DFT results

crystal  space group  system  experimental value  functional  result
Ru4Ta3O14  P42/mnm  -  -  DFT-r2SCAN  volume 11.1 Å³ per atom
Cu2Mg3 (210) surface  P4_132  -  -  DFT-r2SCAN  surface energy 1.03 J/m²
As6Bi16GdScTe18  P1  -  -  r²SCAN+rVV10  density 7.58 g/cm³; energy above competing phases 97 meV/atom; cohesive energy 2.95 eV/atom
Cs2F4GdH2Na  P-3m1  -  -  r²SCAN+U ΔSCF, scaled to measurement  estimated energy of Ce³⁺'s lowest 4f-5d absorption 2.21 eV
Ga3Mo2S7  P-6  -  -  DFT-HSE06  computed band gap 1.97 eV
Ni7Al  Fm-3m  (100) surface  -  DFT-r2SCAN  surface energy 2.48 J/m²
AgLuS2 (0001) surface  R-3m  -  -  DFT-r2SCAN  surface energy 0.41 J/m²
Y2FeIr5B2  P4/mbm  (101) surface  -  DFT-r2SCAN  surface energy 2.12 J/m²
BaGa6Pd  P4/mmm  -  -  r²SCAN+rVV10  energy of formation -0.51 eV per atom
F5MgSb  P2_1/c  -  -  DFT-r2SCAN  shear modulus 29 GPa; Young's modulus 73 GPa
AuRhZn  P4/nmm  -  -  DFT-r2SCAN  energy of formation -0.21 eV per atom
P2Ru2Tb  I4/mmm  -  -  DFT-r2SCAN  density 9.02 g/cm³; energy above competing phases -35 meV/atom; states at Fermi level 0.37 per eV per atom
Li2TeO4  P4122  -  -  DD-r²SCANH with spin-orbit coupling  excess of the least direct gap over the band gap by DD-r2SCANH 0.00 eV
KNdS2  R-3m  -  volume = 27.39 Å³/atom (301 K, diffraction)  r²SCAN+rVV10  volume 27.4 Å³ per atom
Cu2Ni3Y (21-30) surface  P6/mmm  no spin  -  DFT-r2SCAN  surface energy 1.98 J/m²
SiPSe  P21  -  -  r²SCAN+rVV10  density 3.23 g/cm³; energy above competing phases 37 meV/atom; cohesive energy 3.99 eV/atom